{"formula": "Co4Fe3Ni", "sg": "P-4m2", "xc": "PBEsol", "density ρ [g/cm3]": 8.938, "nearest-neighbor distance averaged over all atoms [Å]": 2.441, "unit-cell parameter a [Å]": 3.452, "c-axis length [Å]": 7.200, "average nearest-neighbor distance at the 12-coordinate Co site [Å]": 2.477}
{"formula": "montroydite (HgO)", "xc": "HSE06+D3(BJ)", "calculated min. direct gap [eV]": 2.630}
{"formula": "TaMoRu2Ni2Si6", "sg": "Cm", "case": "+3% uniaxial strain along [001], other dimensions held", "xc": "r2SCAN", "nearest-neighbor distance averaged over all atoms [Å]": 2.439, "d_min(Ru–first shell) [Å]": 2.448, "maximum first-shell Ru–neighbour separation r_max [Å]": 2.538}
{"formula": "antifluorite Mg2Ge", "sg": "Fm-3m", "xc": "MN12-SX", "onset of the high-absorption region (α ≥ 10/μm) [eV]": 1.755, "optical reflectance for 589 nm light [%]": 52.10, "real part of the complex refractive index at 589 nm": 5.806, "extinction coefficient at 589 nm": 1.471, "real part of the complex refractive index at 193 nm": 0.472, "extinction coefficient at 193 nm": 1.979, "observed": "refractive index 3.9 (at 550 nm, approximate value)"}
{"formula": "Mo3TiS6Te2", "sg": "P3m1", "xc": "LDA (VWN)", "DOS within ~0.4 eV of EF [states/eV per atom]": 0.227}
{"formula": "ordered Ba0.5Sr0.5In2O4", "sg": "Pm", "case": "at 4 GPa", "xc": "HSE06", "calculated band gap Eg [eV]": 3.71}
{"formula": "Ni8Si", "sg": "I4/mmm", "xc": "r2SCAN", "C13 [GPa]": 184.3, "C33 [GPa]": 305.2, "C44 [GPa]": 139.8, "maximum local spin moment [Bohr magnetons]": 0.554, "νH": 0.307, "longitudinal wave velocity of the polycrystalline aggregate [km s⁻¹]": 6.378}
{"formula": "Ga2ScYN4", "sg": "R3m", "xc": "PBEsol", "effective mass of electrons [m_0]": 0.30}
{"formula": "B5Al3PSb7", "sg": "Pmm2", "case": "-2.4% uniaxial strain along [100], other dimensions held", "xc": "HSE06", "DOS within ~0.4 eV of EF [states/eV per atom]": 0.042}
{"formula": "LaHg2NaP2", "sg": "P-3m1", "xc": "BLYP", "DOS within ~0.2 eV of EF [states/eV per atom]": 0.304}
{"formula": "cubic perovskite BiBaO3", "case": "at 1.5 GPa", "xc": "HSE06", "calculated band gap Eg [eV]": 0.00}
{"formula": "Ni6PdCo2", "sg": "C2/m", "xc": "PBEsol", "magnetic moment per atom [μ_B/atom]": 0.85}
{"formula": "Cd2Zn3Se3Te2", "sg": "R3m", "case": "at 1 GPa", "xc": "HSE06", "calculated band gap Eg [eV]": 0.88}
{"formula": "Ni2CoNbSi5", "sg": "Imm2", "xc": "LDA", "remark": "doubtful: it includes the strain energy of another functional's geometry", "enthalpy of formation [eV atom⁻¹]": -0.49}
{"formula": "C2H6Hg2O6S2", "sg": "C2/c", "case": "at 1.5 GPa", "xc": "r2SCAN+D4", "effective mass of electrons [m_0]": 0.65}
{"formula": "PtV2Nb2", "sg": "Pm", "case": "Pm chemical order, 55% hetero-pairs", "xc": "r2SCAN", "density ρ [g/cm3]": 10.30, "nearest-neighbor distance averaged over all atoms [Å]": 2.627, "unit-cell parameter a [Å]": 5.193, "unit cell dimension b [Å]": 4.473, "c-axis length [Å]": 6.845, "interaxial angle β in the conventional cell [°]": 101.7}
{"formula": "Cu2SrSiS4", "sg": "P-42c", "case": "at 6 GPa", "xc": "PBEsol", "mean atomic volume [A^3/atom]": 19.1}
{"formula": "Ni5Fe2Pt", "sg": "Cmmm", "xc": "r2SCAN", "calculated band gap Eg [eV]": 0.00}
{"formula": "ordered Sn0.8Ge0.2Te", "sg": "R-3m", "xc": "PET-OMat-S (machine-learned potential)", "C44 [GPa]": 38.86, "νH": 0.269, "longitudinal wave velocity of the polycrystalline aggregate [km s⁻¹]": 3.320, "polycrystalline shear wave velocity [km s⁻¹]": 1.867, "Debye temperature ΘD from the average sound velocity [K]": 195.5, "observed": "Sn0.8Ge0.2Te (alloy, NaCl type, Fm-3m): Debye temperature 130 K (powder, effective value for Sn atoms, cubic phase, p-type, Mössbauer recoilless fraction)"}
{"formula": "Sc4SbTe4", "sg": "C2/m", "case": "-2% uniaxial strain along [001]", "xc": "HSE06", "DOS within ~0.2 eV of EF [states/eV per atom]": 0.254, "ΔE vs. the undeformed cell [meV/atom]": 2.200, "longitudinal stress in uniaxial tension (+) or compression (−) [GPa]": -1.296}
{"formula": "La2Mg3O6", "sg": "R3m", "xc": "HSEsol", "calculated band gap Eg [eV]": 1.99}
{"formula": "CoSr3C3P2N", "sg": "Pm", "xc": "HSE06", "effective mass of electrons [m_0]": 1.83}
{"formula": "AlSc2InO5", "sg": "P3m1", "xc": "AK13", "optical reflectance for 589 nm light [%]": 13.49, "real part of the complex refractive index at 589 nm": 1.207, "extinction coefficient at 589 nm": 0.843, "real part of the complex refractive index at 193 nm": 2.429, "extinction coefficient at 193 nm": 1.067}
{"formula": "MgCaSr2Cl8", "sg": "Cmmm", "xc": "HSE06", "density ρ [g/cm3]": 2.467, "nearest-neighbor distance averaged over all atoms [Å]": 2.641}
{"formula": "ordered PbCuCrTe0.5S2.5", "sg": "Pm", "xc": "r2SCAN", "enthalpy of formation [eV atom⁻¹]": -0.59}
{"formula": "PtN2O2", "sg": "R-3m", "case": "+2.4% [1-100] uniaxial strain", "xc": "r2SCAN+D3(BJ)", "median of the optical transition energies [eV]": 5.178, "ΔE vs. the undeformed cell [meV/atom]": 4.372, "longitudinal stress in uniaxial tension (+) or compression (−) [GPa]": 4.611}
{"formula": "Nb5Se4", "sg": "I4/m", "case": "+2% biaxial strain in the (110) plane", "xc": "r2SCAN", "mean atomic volume [A^3/atom]": 19.4}
{"formula": "NiHfSi3", "sg": "P2/m", "case": "+1.6% biaxial strain parallel to (100)", "xc": "SevenNet-l3i5 (machine-learned potential)", "ΔE vs. the undeformed cell [meV/atom]": 4.859, "mean in-plane normal stress in the tension-positive convention [GPa]": 3.259}
{"formula": "Bi2CuAu2Co", "sg": "C2/m", "xc": "SOGGA", "remark": "doubtful: it includes the strain energy of another functional's geometry", "enthalpy of formation [eV atom⁻¹]": 0.10}
{"formula": "FeGaV6", "sg": "Pm-3", "xc": "LDA", "DOS within ~0.2 eV of EF [states/eV per atom]": 0.902}
{"formula": "Cd3Au8", "sg": "C2/m", "xc": "PET-OMat-S (machine-learned potential)", "mean atomic volume [A^3/atom]": 18.7}
{"formula": "C2N2S", "sg": "Pbca", "xc": "r2SCAN+D3(BJ)-ATM", "mean atomic volume [A^3/atom]": 17.1, "observed": "volume 18.88 Å³/atom (diffraction)"}